Simulation summary

## sulvanite-type Cu₃NbSe₄
hybrid DFT (HSE06) results
calculated smallest direct gap: 2.74 eV
measured: smallest direct gap = 2.45 eV (powder, optical absorption)

## Hf₂N₂S [Immm, #71]
HSE06+D3 results
calculated smallest direct gap: 3.20 eV
mass density: 8.57 g/cm^3
energy above the lowest-energy combination of other phases: 109 meV per atom